When AgBiCoF6 [P-31c] is calculated with r2SCAN+U, the Weiss temperature is -1.6 K.

We ran HSE06 on Cs2WBr2F4 [I4/mmm] and found that its computed VBM–CBM gap is 2.47 eV.

We ran r2SCAN on La2Zn5Pb [Cmcm] and found that its V/N is 21.9 Å³ per atom. When La2Zn5Pb (Cmcm) is measured, the volume is 21.98 Å³/atom (200 K, diffraction).

When BaAs [C2/m] is calculated with r2SCAN+rVV10, the energy offset between the first and second valence bands is 1.08 eV.

We ran r2SCAN on CuNiMnSe4 [Imma] and found that its average partial charge on copper by Bader partitioning is 0.47 e, its average partial charge on nickel by Bader partitioning is 0.62 e, its average partial charge on manganese by Bader partitioning is 1.17 e and its average partial charge on selenium by Bader partitioning is -0.56 e.

We ran HSE06 on LiAgIn2Te4 [I-42m] and found that its computed minimum direct band gap is 1.27 eV, its computed E_g^SOC is 1.01 eV and its computed E_g^dir (with SOC) is 1.01 eV.

When MgZnF4 [Pnc2] is calculated with r2SCAN, the r2SCAN band gap without spin-orbit coupling is 5.52 eV.

When Ba2AgSi3 [Fddd] is calculated with r2SCAN, the ∂E_g/∂p is 9.0 meV/GPa, the computed V(dE_g/dV) is -0.49 eV, the computed rate of change of the minimum vertical gap with the natural logarithm of volume is -0.84 eV and the bulk modulus of elasticity is 54.3 GPa.

When Rb2KUF6 [P21/c] is calculated with r2SCAN+U, the average partial charge on rubidium by Bader partitioning is 0.90 e, the average partial charge on potassium by Bader partitioning is 0.89 e, the average partial charge on uranium by Bader partitioning is 2.32 e and the average partial charge on fluorine by Bader partitioning is -0.84 e.

We ran r2SCAN on Zr6Ru7Ga16 [Fm-3m] and found that its elastic constant C11 is 195 GPa, its elastic constant C12 is 128 GPa and its elastic constant C44 is 97.7 GPa.

When Fe2VTe4 [C2/m] is calculated with HSE06, the computed VBM–CBM gap is 0.00 eV.

We ran r2SCAN+rVV10 on BiSbTe3 [P21/m] and found that its elastic constant C11 is 37.1 GPa, its elastic constant C12 is 15.5 GPa, its elastic constant C13 is 18.6 GPa, its elastic constant C22 is 58.7 GPa, its elastic constant C23 is 18.5 GPa and its elastic constant C33 is 43.3 GPa.

When Ba3Ir2Ga3 [Cmcm] is calculated with r2SCAN, the PDOS(E_F) of barium 5d orbitals per eV per atom of Ba is 0.59, the PDOS(E_F) of iridium 5d orbitals per eV per atom of Ir is 0.43, the PDOS(E_F) of gallium 4s orbitals per eV per atom of Ga is 0.027 and the PDOS(E_F) of gallium 4p orbitals per eV per atom of Ga is 0.52.

We ran r2SCAN+rVV10 on Sb3Br2F16 [C2/c] and found that its local magnetic moment on Br is 0.27 Bohr magnetons.

When Rb3TlBr4 [I4/mmm] is calculated with r2SCAN shifted to the HSE06 gap + SOC, the long-wavelength limit of the optical refractive index n_∞ is 1.77, the high-frequency dielectric constant is 3.12, the index of refraction at 589 nm is 1.82, the birefringence Δn at long wavelengths is 0.016, the 589 nm birefringence is 0.028 and the ν_d is 18.

When La7GeP5 [Cmcm] is calculated with r2SCAN+rVV10, the average partial charge on lanthanum by Bader partitioning is 1.55 e, the average partial charge on germanium by Bader partitioning is -1.95 e and the average partial charge on phosphorus by Bader partitioning is -1.78 e.